formula; symmetry; case; theory; remark; result; expt.
Hf2 N5 Nb1 Zr2; R3m; biaxial ε_∥ = -4.5%, (0001) plane; DFT-PBE; -; lattice strain perpendicular to the (0001) planes 4.346 %; -
ZnS; P3m1; -; DFT-PBEsol; -; calculated minimum vertical band gap 2.103 eV; ZnS (β, F-43m): band gap = 3.6 eV (0 K)
Ni3 O4 Zn1; R-3m; biaxial ε_∥ = +2%, (0001) plane; DFT-PBEsol; -; total magnetic moment per atom 0.00 μB per atom; -
Al2 In1 P3; P3m1; -; DFT-PBE; -; "cell length a 3.996 Å; c 9.806 Å; volumetric mass density 3.204 g/cm³; ⟨d_NN⟩ 2.408 Å; shortest center-to-vertex distance in the In coordination polyhedron 2.508 Å; longest In–X distance (X = first-shell neighbor) 2.571 Å"; -
NiZnSe2; R-3m; -2.4% biaxial strain in the (0001) plane; DFT-PBEsol; -; V/N 16.1 Å³ per atom; -
Cr1 Cs1 P2 Se7; C2; -0.5% strain applied along the [100] axis; DFT-PBE; -; "cell length a 9.182 Å; b 10.31 Å; c 7.458 Å; volumetric mass density 3.801 g/cm³; ⟨d_NN⟩ 2.396 Å; shortest center-to-vertex distance in the Cr coordination polyhedron 2.538 Å"; -
LaBiAl2O6; R32; -; DFT-PBEsol; -; "lowest zone-center optical phonon frequency (negative if imaginary) -81.36 cm^-1; mean electronic dielectric constant ε_∞ 5.911; n_avg (long-wavelength limit, mean over directions) 2.431; optical anisotropy Δn (n_e − n_o) 0.031"; -
Al1 Co8 Ga1 Y2; Cmmm; -; DFT-PBEsol; -; V/N 13.7 Å³ per atom; -
Co1 Cr1 Fe2; I4/mmm; -; MACE-MPA-0 (machine-learned potential); -; formation energy per atom 0.06 eV atom⁻¹; -
Ge2 Sc2 Te5; P-3m1; 8 GPa; GLLB-SC; -; calculated minimum vertical band gap 0.513 eV; -
C3 Ge2 Si4 Sn1; R3m; 8 GPa; DFT (LDA); -; V/N 14.2 Å³ per atom; -
1T-SnSe2; P-3m1; -2.25% uniaxial strain along [0001], other dimensions held; hybrid DFT (HSE06); -; calculated minimum vertical band gap 1.244 eV; unstrained SnSe2 (P-3m1): smallest direct gap = 1.62 eV (optical measurement)
lead chloride; Fm-3m; -; DFT-PBE; -; bulk modulus K 37 GPa; PbCl2 (Pnma): bulk modulus = 34 GPa
Ti3Ta3Al2C4; P-3m1; -; DFT (r2SCAN); -; electronic DOS in a window of about ±0.4 eV centered on the Fermi energy 0.293 states/eV per atom; -
rock-salt ZrN; Fm-3m; -; r²SCAN+rVV10; -; "electronic DOS in a window of about ±0.2 eV centered on the Fermi energy 0.321 states/eV per atom; average Fermi velocity 10.56 10⁵ m/s"; -
Bi1 Sb1 Se2 Te1; R3m; biaxial ε_∥ = +1.2%, (0001) plane; r²SCAN+D3(BJ); -; calculated minimum vertical band gap 0.516 eV; unstrained Bi1 Sb1 Se2 Te1 (alloy, R-3m): band gap = 0.26 eV (5 K, onset of infrared transmittance)
L12 Pt3Ga; Pm-3m; -; revTPSS; -; "electronic DOS in a window of about ±0.2 eV centered on the Fermi energy 0.628 states/eV per atom; average Fermi velocity 3.568 10⁵ m/s"; -
Ca1 F1 N1 Sr1; R3m; biaxial ε_∥ = +0.5%, (0001) plane; HSE06@PBE; -; calculated minimum vertical band gap 2.960 eV; -
TiNbMo2; Imm2; +0.8% uniaxial strain along [100]; DFT (r2SCAN); -; V/N 16.4 Å³ per atom; -
Nb2 Pd3 S8; Pbam; -; DFT-PBE; -; "volumetric mass density 4.515 g/cm³; ⟨d_NN⟩ 2.372 Å; cell length a 10.79 Å; b 14.91 Å; c 3.482 Å; avg. 1NN shell distance (S site) 2.436 Å"; -
Hf3 O8 Sn1; Pmm2; +2% strain applied along the [100] axis; DFT-PBE; doubtful; harmonic mean of the directional hole effective masses 1.536 m_0; -
Fe1 Mn1 Ni2; Pmmm; lattice parameters set to MnFePt2 values; DFT-PBEsol; -; "⟨d_NN⟩ 2.635 Å; average Ni-site bond length (12 nearest neighbors) 2.680 Å"; -
O6 Sn2 Ti1 Zr1; P4mm; -; hybrid DFT (HSE06); -; calculated band-gap energy 1.99 eV; -
Ba2 Bi1 Nb1 O6; P4/mmm; -; DFT-PBE; -; formation energy per atom -2.33 eV atom⁻¹; -